Simulation summary

Q: What does DFT (PBEsol) give for In substituting for Si in NbSiC2 (R3m) (1 in 7)?
A: The cell length a is 3.235 Å, the cell length c is 16.56 Å, the average distance from the dopant site to its 4 nearest neighbors is 2.229 Å and the relative change in volume per atom is 2.997 %.

Q: What does r2SCAN+D3(BJ) give for ZnTiAs2S8 (No. 5)?
A: The cell length a is 10.93 Å, the length of lattice vector b is 8.038 Å, the cell length c is 6.100 Å and the lattice parameter β (conventional cell) is 90.85 °.

Q: What does DFT (PBE) give for the (010) surface plane of Ga2AlAs3 (No. 44) (thickness t = 6.1 Å)?
A: The valence band maximum below the vacuum level is 5.2 eV.

Q: What does SevenNet-l3i5 (machine-learned potential) give for Ir3Ni2 (No. 12)?
A: The minimum optical phonon frequency ω_min at the Γ point (imaginary modes negative) is 87.00 cm^-1.

Task: estimate the PBE+D3(BJ) result for a sheet of NbSeTe (No. 164) (5-layer stack).
Answer: mean density of states in a window of roughly ±0.2 eV centred on EF 1.000 states/eV per atom

Task: estimate the DFT (PBE) result for neutral Vac_As (site 1 of 3) in Ga6PAs3Sb2 (No. 156) (36-atom supercell).
Answer: average outward movement of the atoms coordinating the defect site -0.638 Å and maximum change in position of a host atom 2.505 Å

Q: What does DFT (PBEsol) give for ordered Sc0.5Al0.5N (No. 141)?
A: The cell length a is 4.351 Å, the cell length c is 8.349 Å, the ρ is 4.201 g cm⁻³, the average distance from each atom to its closest neighbor is 2.038 Å and the minimum nearest-neighbour distance is 1.992 Å.

Q: What does SevenNet-l3i5 (machine-learned potential) give for Ag_Mg in MgVAs2 (No. 194) (substitution level 1/8)?
A: The substitution energy is 0.9 eV.

Q: What does MACE-MPA-0+D3(BJ) (machine-learned potential) give for neutral Vac_O in KRbSn2O3 (No. 166) (28-atom host supercell, chemical potentials taken from the elemental phases)?
A: The energy of formation is 4.1 eV.

Q: What does DFT (PBE) give for Al_Si (next to 6 Li, 1 Si and 3 Zn) in Li2ZnSi3 (No. 8) (substitution level 1/12)?
A: The mean density of states in a window of roughly ±0.4 eV centred on EF is 0.197 states/eV per atom.

Task: estimate the r2SCAN+D3(BJ) result for C15 ScAl2 (Fd-3m).
Answer: mean density of states in a window of roughly ±0.4 eV centred on EF 0.502 states/eV per atom

Q: What does PBE+D3(BJ) give for neutral Vac_Ta (site 2 of 2) in Ta2WMoSe8 (No. 25) (24-atom host supercell, chemical potentials taken from the elemental phases)?
A: The energy of formation is 4.8 eV.

Task: estimate the vdW-DF-C09 result for Ti5VO10 (Amm2) (remark: doubtful: it includes the strain energy of another functional's geometry).
Answer: enthalpy of formation -3.2 eV atom⁻¹

Task: estimate the PET-OMat-S (machine-learned potential) result for ordered Si0.25Ge0.75 (No. 115).
Answer: Debye characteristic temperature from elastic data 380.8 K

Task: estimate the DFT (r2SCAN) result for Se substituting for S in ZnGaPS (R3m) (1 in 7).
Answer: theoretical max. energy gap near EF 2.257 eV and theoretical energy of the lowest unoccupied state relative to the highest occupied state 2.257 eV

Q: What does DFT (PBE) give for the (11-20) surface plane of NiSnSb2 (No. 160) (thickness t = 6.3 Å)?
A: The mean density of states in a window of roughly ±0.2 eV centred on EF is 0.835 states/eV per atom.

Task: estimate the HSE06@PBE result for a sheet of GeP (No. 12) (1-layer).
Answer: theoretical band gap Eg 2.3 eV
Measurements on bulk GeP (C2/m) find a band gap of 0.9 eV.

Q: What does PBE+D4 give for the (100) surface plane of LiAg3 (No. 139) (thickness t = 3.9 Å)?
A: The workfunction is 4.0 eV.

Task: estimate the DFT (r2SCAN) result for a sheet of As2Sb2Br5ClI6 (remark: doubtful).
Answer: valence band maximum below the vacuum level 6.9 eV

Task: estimate the DFT (PBE) result for costibite CoSbS (Pmn21).
Answer: mean density of states in a window of roughly ±0.2 eV centred on EF 0.164 states/eV per atom

Task: estimate the DFT-LDA result for NiSi2 (R-3m) (under -2% of biaxial strain in the (111) plane) (remark: doubtful).
Answer: mean density of states in a window of roughly ±0.4 eV centred on EF 0.283 states/eV per atom

Q: What does SCAN give for the (10-10) surface plane of LiGaGe-type LiZnSb (thickness t = 11.6 Å)?
A: The valence band maximum below the vacuum level is 4.3 eV.

Task: estimate the rev-vdW-DF2 result for Sn6C5Ge (No. 156).
Answer: mean density of states in a window of roughly ±0.4 eV centred on EF 0.187 states/eV per atom

Task: estimate the HSE03 result for the (100) surface plane of t-HfO2 (thickness t = 8.9 Å).
Answer: valence band maximum below the vacuum level 5.8 eV